- Ta₂Zn₃O₈ (#15): r2SCAN average volume per atom 12.3 Å3/atom [experiment: volume 12.26 Å³/atom (diffraction)]
- barium dihydride (#62), temperature: 300, mass of: H, mass: 40.0: Boltzmann equation in r²SCAN, with H's mass set to 40 relative coherence contribution to the lattice thermal conductivity at 300 K (BTE, r2SCAN, one element's mass changed) 10.00 %, four-phonon contribution to the total scattering rate of heat-carrying phonons at 300 K with one element's mass modified (BTE, r2SCAN) 18.0 %, mean free path above which phonons carry half of the heat at 300 K (Boltzmann transport equation, r²SCAN, altered mass for one element) 6.5 nm, r2SCAN phonon thermal conductivity in the a direction at 300 K from Boltzmann transport theory with one element's mass artificially altered 1.79 W m-1 K-1, phonon thermal conductivity along the b axis at T = 300 K from r²SCAN Boltzmann transport calculations with the mass of one atomic species modified 1.84 W m-1 K-1, κ_ph ∥ c (300 K, phonon BTE, DFT-r2SCAN, modified mass for one element) 1.88 W m-1 K-1
- Ti8C4N (R-3m): r²SCAN, from the optical spectrum conduction-electron plasma energy 2.38 eV
- FeAs₄ (#14): HSE06 calculated smallest valence-to-conduction band separation at the same k-point 1.62 eV
- baddeleyite-type tantalum oxide nitride(111) slab: r²SCAN+rVV10 γ_surf 1.84 J m⁻²
- TiZr₃Ge₄O₁₂ (#6): r²SCANh calculated band gap including spin-orbit coupling 3.60 eV, density 4.86 g/cc, E_compound − E_competing phases 206 meV per atom
- FeGd₃O₆ (#36): r2SCAN average volume per atom 13.9 Å3/atom
- Zn₃Ni₁₂Hf (#229): PBEsol density 9.91 g/cc, E_compound − E_competing phases 20 meV per atom, DOS at E_F 0.83 per eV per atom
- CuPt-ordered Ga2AsP (R3m): HSE06 calculated smallest valence-to-conduction band separation at the same k-point 1.86 eV [experiment: GaP0.5As0.5 (alloy, F-43m): smallest direct gap 2.04 eV (polycrystal, 1e+17 carriers per cm³, 300 K, electroreflectance)]
- Ga₂Ir (#225): r²SCAN+rVV10 shear modulus G 29 GPa, Young's modulus (Y) 81 GPa
- InCd₂CuS₄ (#121): r²SCAN+rVV10 κ_L along the highest-κ direction at 300 K (r2SCAN, BTE) 7.63 W m-1 K-1
- In₃CuP₂S₂ (#115), temperature: 300: r2SCAN lattice thermal conductivity κ_L in the c direction at 300 K from the phonon BTE with the r2SCAN functional 6.45 W m-1 K-1
- Th₂Ge (#140): the Boltzmann equation for a metal (r²SCAN, scaled by Ziman's formula, with PBEsol's spin-orbit correction) r2SCAN Ziman electron-phonon resistivity at 77 K, SOC-corrected where applicable 5.48 uOhm cm
- G-phase Ni₁₆Sc₆Ge₇: r2SCAN (remark: the magnetic order is undecided) maximum magnetic moment on an individual atom 0.04 μB, magnetization 0.03 T, absolute value of the spin polarization at E_F 1 %, energy of the lowest non-ferromagnetic order relative to the ferromagnetic state 3 meV per magnetic atom
- Ta₅Ge₃(111) slab (#140): r2SCAN workfunction 4.31 eV
- Sr3InP3 (Pnma): phonons at Γ and the response to a field (r²SCAN+rVV10) zero-frequency dielectric constant ε(0) given to AMSET 15.9, effective energy of the polar optical phonons 30 meV
- Zn₄CdSe₅ (#82), temperature: 900, bands: hse06, carriers: electrons, doping: 19: phonons at Γ and the response to a field (r²SCAN+rVV10) zero-frequency dielectric constant ε(0) given to AMSET 9.5, effective energy of the polar optical phonons 29 meV
- TiLi₄S₄ (#121): r2SCAN average volume per atom 20.5 Å3/atom
- BiSbSeBr (#166): r2SCAN average volume per atom 33.9 Å3/atom
- garnet-type Al₂Mn₃Ge₃O₁₂: r²SCAN+U density 4.96 g/cc, E_compound − E_competing phases -13 meV per atom [experiment: density 4.95 g/cm³ (garnet, experimental density)]
- MgLi₂GeTe₄ (#82): r²SCAN+rVV10 incompressibility 28 GPa
- CoCaIO₆ (#149): r2SCAN shear modulus G 63 GPa, Young's modulus (Y) 161 GPa
- MgCuP₂O₇ (#14), temperature: 300: HSE06 (remark: without scattering by spins) largest eigenvalue of the κ_l tensor at 300 K (HSE06 + BTE) 5.02 W m-1 K-1, orientation-averaged phonon thermal conductivity at 300 K excluding phonon-isotope scattering (BTE with the HSE06 hybrid functional) 3.55 W m-1 K-1, phonon thermal conductivity along a at 300 K from the BTE with HSE06 force constants 4.31 W m-1 K-1, κ_L along b at 300 K (BTE, HSE06) 3.59 W m-1 K-1, lattice thermal conductivity along the c axis at 300 K (BTE, HSE06) 3.83 W m-1 K-1
- SrCu3Mn4O12 (Im-3): HSE06 fractional four-phonon scattering rate Γ_4/Γ_tot of heat-carrying phonons at 300 K from the HSE06 Boltzmann transport equation (BTE) 2.7 %
- MgCd2O3 (Cmc21): r²SCAN's bands fitted to HSE06's (with spin-orbit coupling) E_g of the adopted band structure in HSE06 with spin-orbit interaction 2.27 eV
- TiVGaN (P63mc): r2SCAN incompressibility 167 GPa
- NbTa₂Te₆ (#12): r²SCAN+rVV10 shear modulus G 26 GPa, Young's modulus (Y) 65 GPa
- orthorhombic perovskite sodium metaantimonate: r2SCAN lattice thermal conductivity along the a axis at 300 K from the Boltzmann transport equation with r2SCAN 8.03 W m-1 K-1, κ_L along b at 300 K (r2SCAN, phonon BTE) 8.12 W m-1 K-1, lattice thermal conductivity κ_L in the c direction at 300 K from the phonon BTE with the r2SCAN functional 8.88 W m-1 K-1, phonon MFP at 50% of cumulative κ_L at 300 K from the Boltzmann transport equation with r2SCAN 28.2 nm, directionally averaged lattice thermal conductivity κ_l at 300 K for a monoisotopic composition (Peierls–Boltzmann equation, r2SCAN) 8.39 W m-1 K-1, proportion of heat-carrying phonon scattering due to four-phonon interactions in an r2SCAN BTE calculation at 300 K 12.2 %
- InAl2As3 (Cc): r²SCANh optical permittivity ε_opt 8.78, frequency of the lowest-lying optic mode at the zone centre 59 cm⁻¹, max. Gamma-point phonon frequency (incl. LO/TO splitting) 386 cm⁻¹
- AlZn₂CuTe₄ (#121): HSE06+D3 calculated smallest valence-to-conduction band separation at the same k-point 2.41 eV, density 5.64 g/cc, E_compound − E_competing phases 1 meV per atom
- Mg3TeO6 (R-3): DD-RSH-CAM with spin-orbit coupling calculated DD-RSH-CAM minimum direct gap minus fundamental gap 0.19 eV
- Ni₂Hf₂Si₃(010) slab (#63), spin-unpolarized: r2SCAN workfunction 4.37 eV